Simulation summary

With HSE06, we obtain for CaVF₆ (C2/m) a calculated band gap E_g of 3.3 eV.
With HSE06, we obtain for Sr₂PdZn₄Ge₃ (P-4m2) a calculated band gap E_g of 0.0 eV.
With HSE06, we obtain for Ba₂InZrTe₅ (Cmc2₁) a calculated band gap E_g of 0.2 eV.
With r2SCAN+U, we obtain for Mg14MnVO16 (Pmmm) a calculated band gap E_g of 2.3 eV.
Calculations on ThCr2Si2-type BaCu₂S₂ with HSE06 yield a calculated band gap E_g of 1.4 eV. Experimentally, BaCu2S2 (α, Pnma) has a band gap of 2.3 eV.
Calculations on K₈Bi₂Po (Immm) with r2SCAN+rVV10 yield a calculated band gap E_g of 0.5 eV.
With HSE06, we obtain for NaAgCdSe₂ (P3m1) a calculated band gap E_g of 0.8 eV.
Calculations on Ba2CaAg6 (P6/mmm) with r2SCAN yield a calculated band gap E_g of 0.0 eV.
Calculations on GaNpO₄(OH)₂ (P-1) with r2SCAN yield a calculated band gap E_g of 1.2 eV.
Calculations on KBi(IO₃)₃(OH) (P-1) with r2SCAN yield a calculated band gap E_g of 3.6 eV.
With r2SCAN+rVV10, we obtain for Ba₂PtSe (P4/mmm) a calculated band gap E_g of 1.5 eV.
Calculations on Cs₄HTeBr (I4mm) with r2SCAN+rVV10 yield a calculated band gap E_g of 2.3 eV.
With HSE06, we obtain for LiMn₅CoP₄ (Amm2) a calculated band gap E_g of 0.0 eV.
With HSE06, we obtain for K₂BaZn₂Se₄ (C2/m) a calculated band gap E_g of 2.5 eV.
With GW (G0W0@r2SCAN), we obtain for CdZn₄Se₄S (Imm2) a calculated band gap E_g of 2.6 eV.
With HSE06, we obtain for YbBr₂ (Pbca) a calculated band gap E_g of 3.3 eV.
Calculations on CaPr₂B₁₀O₁₉ (C2) with HSE06 (remark: 4f levels left out) yield a calculated band gap E_g of 7.5 eV.
With HSE06, we obtain for Ca₂Rh₃IrSi₄ (P-4m2) a calculated band gap E_g of 0.0 eV.
Calculations on RbU2O6 (Imma) with HSE06 yield a calculated band gap E_g of 2.9 eV.
With HSE06, we obtain for BaCaTc₂O₈ (P-3m1) a calculated band gap E_g of 1.7 eV.
Calculations on Na4BiPu3S8 (R-3m) with HSE06 yield a calculated band gap E_g of 2.6 eV.
Calculations on Ac₂PtN₂ (I4/mmm) with HSE06 yield a calculated band gap E_g of 0.4 eV.
With r2SCAN+rVV10, we obtain for La₂ScTe₂S₂ (I4/mmm) a calculated band gap E_g of 0.0 eV.
Calculations on SrPdP₆ (C2/m) with HSE06 yield a calculated band gap E_g of 0.5 eV.
With r2SCAN, we obtain for MnNi₄Ga₃ (R-3m) a calculated band gap E_g of 0.0 eV.
With HSE06, we obtain for CdSnBi₂ (I-42d) a calculated band gap E_g of 0.0 eV.
With r2SCAN+rVV10, we obtain for LaAsSe (Pnma) a calculated band gap E_g of 0.0 eV.
Calculations on Y2ZnMnO6 (P21/c) with HSE06 yield a calculated band gap E_g of 3.5 eV.
With HSE06, we obtain for SrWN₃ (C2/m) a calculated band gap E_g of 2.2 eV.
Calculations on ordered Ba₀.₅Ca₀.₅As (P-62m) with r2SCAN+rVV10 yield a calculated band gap E_g of 0.2 eV.
With HSE06, we obtain for Cr2S3 (R-3c) a calculated band gap E_g of 1.5 eV. Experiment gives Cr2S3 (R-3) a band gap of 0.98 eV (powder, UV-Vis absorption).
With HSE06, we obtain for Cu2HgSiTe3Se (Cm) a calculated band gap E_g of 0.7 eV.